DFT results

Q: What does DFT (r2SCAN) give for Ca4SnPbO8 [P2/m] ((100)-plane biaxial strain: -1%) (remark: doubtful)?
A: The hole mass (harmonic mean over directions) is 1.991 m_e.

Task: estimate the DFT-LDA result for TaHf4C2N3 [R-3m] ((0001)-plane biaxial strain: +2.4%).
Answer: density of states within about 0.2 eV of the Fermi level 0.281 states/eV per atom, energy relative to the unstrained cell 21.20 meV/atom and mean in-plane stress, positive in tension 12.53 GPa

Task: estimate the DFT (PBE) result for Ni4SiGeO8 [F-43m] ((001)-plane biaxial strain: -3%) (remark: doubtful).
Answer: electron effective mass 0.91 m_e

Task: estimate the DFT (PBEsol) result for an atomically thin sheet of Mo2SSe3 (uniaxially strained by +3% along a shortest lattice vector).
Answer: lattice constant a 3.331 Å, lattice constant b 5.558 Å, mean distance to the nearest neighbour 2.449 Å, height between the outermost atoms 3.352 Å, shortest distance from S to its first shell of neighbours 2.381 Å and longest distance from S to its first shell of neighbours 2.412 Å

Task: estimate the DFT (PBEsol) result for chalcopyrite NaPN2 [I-42d] (-2.4% biaxial strain in the (001) plane).
Answer: electron effective mass 0.72 m_e

Task: estimate the PBE+D3(BJ) result for NbWSSe3 [P3m1] (+1% biaxial strain in the (0001) plane).
Answer: lattice constant a 3.344 Å, lattice constant c 12.48 Å, density 7.498 g/cm³, mean distance to the nearest neighbour 2.529 Å, shortest distance from Se to its first shell of neighbours 2.558 Å and longest distance from Se to its first shell of neighbours 2.580 Å

Q: What does DFT (PBEsol) give for TaNbS8 [P422]?
A: The lowest optical phonon at the zone centre (negative if imaginary) is 146.8 cm⁻¹.

Q: What does WC give for antifluorite K2Te (remark: doubtful)?
A: The hole mass (harmonic mean over directions) is 8.014 m_e.

Q: What does PBE+D3(BJ) give for Ge3C [P3m1]?
A: The density of states within about 0.2 eV of the Fermi level is 0.090 states/eV per atom, the shear modulus (Hill average) is 55.39 GPa, the Young's modulus (Hill average) is 135.8 GPa, the elastic constant C11 is 144.2 GPa, the elastic constant C12 is 46.94 GPa and the elastic constant C13 is 36.20 GPa.

Q: What does LDA (VWN) give for CaMnBi2 [P4/nmm] ((110)-plane biaxial strain: -3%)?
A: The density of states within about 0.2 eV of the Fermi level is 0.443 states/eV per atom and the largest spin moment on one atom is 3.472 μB.
In the lab, unstrained CaMnBi2 (P4/nmm) shows an ordered moment of 3.68 μB (single crystal, for Mn, 50 K, single-crystal neutron diffraction).

Task: estimate the r²SCAN+D3(BJ)-ATM result for Ga3AsSb2 [P3m1].
Answer: formation energy -0.2 eV/atom

Task: estimate the rev-vdW-DF2 result for Nb4SSe7 [P3m1] ((0001)-plane biaxial strain: -2%) (remark: doubtful).
Answer: density of states within about 0.4 eV of the Fermi level 0.683 states/eV per atom

Q: What does GFN1-xTB (tight binding) give for SnPbSi14 [P-42m]?
A: The elastic constant C44 is 44.75 GPa, the Poisson's ratio (Hill average) is 0.297, the longitudinal speed of sound in a polycrystal is 6.317 km/s, the transverse speed of sound in a polycrystal is 3.392 km/s and the elastic Debye temperature is 393.8 K.

Task: estimate the DFT (PBEsol) result for FePt2Ni [P4/mmm] ((110) in-plane biaxial strain of +3%, no out-of-plane cell relaxation).
Answer: calculated band gap 0.0 eV

Q: What does EAM (force field) give for Co5Pt3Ni2 [P4/mmm]?
A: The shear modulus (Hill average) is 60.67 GPa, the Young's modulus (Hill average) is 165.0 GPa, the elastic constant C11 is 290.7 GPa, the elastic constant C12 is 132.7 GPa, the elastic constant C13 is 178.8 GPa and the elastic constant C33 is 212.9 GPa.

Task: estimate the GW (G0W0@PBE) result for C3Si [P-4m2] ((001)-plane biaxial strain: -2%).
Answer: calculated band gap 1.7 eV

Q: What does DFT (PBE) give for InGa2Al3Sb6 [P31m]?
A: The shear modulus (Hill average) is 26.65 GPa, the Young's modulus (Hill average) is 66.90 GPa, the elastic constant C11 is 85.29 GPa, the elastic constant C12 is 29.91 GPa and the elastic constant C13 is 20.54 GPa.

Q: What does DFT (PBE) give for W2Mo2S3Se5 [P3m1]?
A: The calculated smallest direct gap is 1.092 eV.

Task: estimate the r²SCAN+rVV10 result for MnWSi2 [Amm2].
Answer: calculated band gap 0.0 eV

Task: estimate the PET-OMat-S (machine-learned potential) result for TaMo4 [Fmmm].
Answer: formation energy -0.1 eV/atom

Q: What does r²SCAN+D3(BJ)-ATM give for Ba2AlTaO6 [P4/mmm]?
A: The volume is 13 Å³/atom.

Q: What does DFT (PBE) give for HgZn2S2Se [P3m1]?
A: The volume is 23 Å³/atom.

Task: estimate the PET-OMAD-S (machine-learned potential) result for Sc3In2GaN6 [R3].
Answer: formation energy -1.0 eV/atom

Task: estimate the DFT (PBE) result for Ag5NiSn2 [Pm] ((100)-plane biaxial strain: +1%).
Answer: density of states within about 0.2 eV of the Fermi level 0.381 states/eV per atom

Task: estimate the DFT (PBE) result for Zn2TiGeO6 [R3].
Answer: density 5.483 g/cm³, mean distance to the nearest neighbour 1.922 Å, lattice constant a 5.097 Å, lattice constant c 14.03 Å and mean distance from the Zn site to its 6 nearest neighbours 2.169 Å

Q: What does DFT-LDA give for TiCrC2 [R-3m] ((0001) in-plane biaxial strain of +1.5%, no out-of-plane cell relaxation)?
A: The density of states within about 0.2 eV of the Fermi level is 0.547 states/eV per atom and the mean Fermi velocity is 2.668 10⁵ m/s.

Q: What does PET-OMat-S (machine-learned potential) give for Fe3Pt2 [I4/mmm]?
A: The formation energy is -0.1 eV/atom.

Task: estimate the DFT (PBEsol) result for Sr2ScNbO6 [Amm2] ((010)-plane biaxial strain: -1.5%).
Answer: calculated smallest direct gap 1.420 eV

Task: estimate the PET-MAD-S 1.6 (machine-learned potential) result for LaPd3Se4 [Pm-3n].
Answer: formation energy -1.0 eV/atom

Q: What does DFT (PBEsol) give for Ge7Si3 [R3m] (-3% biaxial strain in the (0001) plane)?
A: The volume is 21 Å³/atom.

Task: estimate the LAK result for WGeSi [Amm2] (+2% strain applied along the [010] axis) (remark: doubtful).
Answer: density of states within about 0.4 eV of the Fermi level 0.117 states/eV per atom

Q: What does DFT (r2SCAN) give for CsTe2O6 [Fd-3m]?
A: The density is 5.643 g/cm³, the mean distance to the nearest neighbour is 2.112 Å, the lattice constant a is 10.45 Å and the mean distance from the Te site to its 6 nearest neighbours is 1.974 Å.
Experiment gives CsTe2O6 (Fd-3m) a = 10.321 Å (233 K, diffraction).